We ran DFT-HSE06 on HfTi5O12 [No. 65] and found that its V/N is 11 Å3/atom.

We ran DFT-r2SCAN on SrLa7Ni4Se8S8 [No. 8] and found that its signed distance to the hull of all other phases (positive above) is 26 meV per atom and its electronic density of states at the Fermi level N(EF) is 0.11 per eV per atom.

When Mg3SeS2 [No. 9] is calculated with DFT-HSE06, the E_form is -1.5 eV atom⁻¹.

We ran DFT-PBEsol on the (310) surface of Ta4O [C2/m] and found that its work function is 4.5 eV.

Experimentally, Ca2N (R-3m) has a work function of 2.6 eV (photoemission). When the (10-17) facet of dicalcium nitride (Ca2N) [No. 166] is calculated with DFT-r2SCAN, the work function is 2.5 eV.

When the (103) facet of OsIr2ZnGa2Ge2 [No. 118] is calculated with DFT-r2SCAN (remark: may be polar), the surface energy per unit area is 1.5 J/m².

When InWO4 [No. 164] (element: O) is calculated with HSE06, with a core hole and no reference, the average O 1s core-electron binding energy (CEBE) computed with a core hole in HSE06 is 527.99 eV.

We ran r2SCAN+U on Na2NiTiO4 [C2/c] and found that its magnetization M is 0.0 μ_B/atom.

We ran DFT-r2SCAN on disilicon dinitride oxide (Si2ON2) [No. 36] and found that its energy of the next band above the CBM at the same k-point, relative to the CBM is 1.65 eV, its minimum VB1–VB2 splitting over states near the VBM is 0.37 eV, its hole effective mass in the lightest direction is 2.17 m₀, its mh* along the heaviest direction is 5.73 m₀, its splitting between the spin-up and spin-down valence band maxima is 0.00 eV and its splitting between the top two valence bands at the VBM is 0.83 eV.

We ran r2SCAN+rVV10 on Be3SiAs2Se2 [Pmc21] and found that its D_calc is 4.19 g/cm^3, its signed distance to the hull of all other phases (positive above) is 20 meV per atom and its energy of cohesion is 4.10 eV atom⁻¹.

When tritin tetroxide (Sn3O4) [No. 135] is calculated with DFT-r2SCAN, the V/N is 17 Å3/atom.

We ran r2SCAN with independent particles and HSE06's gap, at long wavelengths on Bi8SiF6 [No. 15] (gap: HSE06, wavelength: 193, thickness: 500) and found that its zero-frequency IPA refractive index n(0) is 3.62 and its independent-particle birefringence Δn in the long-wavelength limit is 0.160.

We ran r2SCAN, static, by perturbation theory on MgGe2F6 [Pmn21] and found that its static Kurtz–Perry effective NLO coefficient dKP is 0.48 pm/V and its maximum static SHG coefficient for parallel polarizations is 1.06 pm/V.

When CoNiBe2 [No. 26] is calculated with DFT-r2SCAN, the elastic shear modulus is 81 GPa and the Young modulus is 212 GPa.

When MgCd3Te8 [No. 148] (temperature: 900, bands: hse06, carriers: electrons, doping: 19) is calculated with perturbation theory (r2SCAN), the ε_inf specified in the AMSET settings is 11.6.

As measured, NdOCl (P4/nmm) has a volume of 18.25 Å³/atom (diffraction). We ran PBE0 on matlockite-type neodymium oxychloride and found that its V/N is 19 Å3/atom.

When Sr2HfSe4 [No. 55] (temperature: 900, bands: hse06, carriers: electrons, doping: 19) is calculated with AMSET without the carriers' screening of phonons (r2SCAN's bands fitted to HSE06's, with spin-orbit coupling), the Seebeck coefficient calculated with AMSET at 900 K and an electron concentration of 10¹⁹ cm⁻³ is -461 uV/K, the n-type PF_max at 900 K calculated with AMSET is 5.4 μW/(cm K²), the maximum n-type power factor along the best axis at 900 K (AMSET) is 16.4 μW/(cm K²), the AMSET peak σS² along the most favourable axis divided by σS² along the least favourable axis at equal n-type doping and 900 K is 588.3 and the zT_max (n-type, 900 K, assumed κ_lat) is 0.38.

We ran DFT-HSE06 on Li2Sc3Mg2Ni4Zn3Sb7 [No. 119] and found that its calculated VBM–CBM gap is 0.0 eV.

When BaCo2(AsO4)2 [R-3] is calculated with r2SCAN+U, the elastic shear modulus is 41 GPa and the Young modulus is 102 GPa.

When the (112) facet of Mg2Ga4Sn [No. 139] is calculated with DFT-r2SCAN, the work function is 4.3 eV.

When skutterudite LaFe3CoSb12 [No. 148] (temperature: 300, mass of: La, mass: 232.0) is calculated with Boltzmann equation in r2SCAN, with La's mass set to 232, the coherence fraction κC/(κP + κC) at 300 K from r2SCAN BTE calculations with one element's mass modified is 5.65 %, the four-phonon contribution to the total scattering rate of heat-carrying phonons at 300 K with one element's mass modified (BTE, r2SCAN) is 6.4 %, the mean free path above which phonons carry half of the heat at 300 K (Boltzmann transport equation, r²SCAN, altered mass for one element) is 25.9 nm, the BTE-calculated LTC along the a axis at 300 K using r2SCAN with one element assigned a different mass is 3.29 W/m-K, the κL along b at 300 K (r2SCAN, phonon BTE, modified mass for one element) is 3.29 W/m-K and the c-axis lattice thermal conductivity at 300 K from the Boltzmann transport equation in r2SCAN with the atomic mass of one element altered is 3.64 W/m-K.

When the (130) surface of Cr3Al2Ge4 [C2] is calculated with DFT-r2SCAN, the surface energy per unit area is 1.1 J/m².

In the lab, DyPd2Sn (Fm-3m) shows a volume of 18.97 Å³/atom (diffraction). When Heusler DyPd2Sn is calculated with DFT-r2SCAN, the V/N is 19 Å3/atom.

We ran BSE on r2SCAN on NF3 [R3c] and found that its linear dichroism in F K-edge XAS is 2.97 Mb and its BSE core-exciton binding energy of the first F K-edge peak is 8.7 eV.

We ran DFT-r2SCAN on Zn2SnSiN4 [No. 31] and found that its D_calc is 5.90 g/cm^3, its signed distance to the hull of all other phases (positive above) is 21 meV per atom and its energy of cohesion is 4.26 eV atom⁻¹.

When Cs3RbHf2O6 [No. 40] (temperature: 300) is calculated with Boltzmann equation in PET-MAD, on a structure that the potential relaxed and DFT didn't, the average κL at 300 K (MLIP, BTE) is 0.98 W/m-K, the phonon thermal conductivity in the direction of highest conductivity at 300 K from Boltzmann transport calculations with an ML potential is 1.72 W/m-K, the smallest eigenvalue of κ_lat (ML potential, phonon BTE, T = 300 K) is 0.58 W/m-K, the MLIP-based Boltzmann-transport lattice thermal conductivity anisotropy (highest/lowest direction) at 300 K is 2.96, the Tr(κL)/3 of the isotope-pure crystal at 300 K from the phonon Boltzmann equation with an ML interatomic potential is 0.98 W/m-K and the avg. phonon linewidth/frequency (300 K, BTE, ML potential) is 4.90 %.

When Be3Al2GeSe4 [No. 5] is calculated with r2SCAN+rVV10, the D_calc is 4.00 g/cm^3, the signed distance to the hull of all other phases (positive above) is 100 meV per atom and the energy of cohesion is 4.04 eV atom⁻¹.

When MgCd2As2 [No. 164] is calculated with r2SCAN+rVV10, the D_calc is 6.03 g/cm^3, the signed distance to the hull of all other phases (positive above) is 24 meV per atom and the energy of cohesion is 2.46 eV atom⁻¹.

We ran Boltzmann equation in PET-MAD, on a structure that the potential relaxed and DFT didn't on Ag3Au3In2Ga4O12 [P-62m] (temperature: 300, grain: 50) and found that its κC/(κP + κC) at 300 K (phonon BTE, ML potential) is 3.73 %, its proportion of heat-carrying phonon scattering due to 4-phonon interactions at 300 K (Peierls-Boltzmann equation, machine-learning force field) is 13.3 %, its phonon MFP at 50% of cumulative κL at 300 K from the Boltzmann transport equation with an MLIP is 66.5 nm, its lattice contribution to the a-axis thermal conductivity at 300 K (MLFF + BTE) is 10.77 W/m-K, its b-axis lattice thermal conductivity at 300 K (machine-learned interatomic potential, phonon BTE) is 10.77 W/m-K and its lattice thermal conductivity along [001] at 300 K obtained by solving the BTE with MLIP force constants is 10.94 W/m-K.

When the (02-21) facet of Mn3FeSi4 [No. 146] is calculated with DFT-r2SCAN, the surface energy per unit area is 2.0 J/m².

When In4S3 [No. 12] is calculated with DFT-r2SCAN, the D_calc is 4.72 g/cm^3, the signed distance to the hull of all other phases (positive above) is 33 meV per atom and the energy of cohesion is 3.21 eV atom⁻¹.

We ran r2SCAN+U on Pt2TiO6 [P42/mnm] and found that its magnetization M is 0.0 μ_B/atom.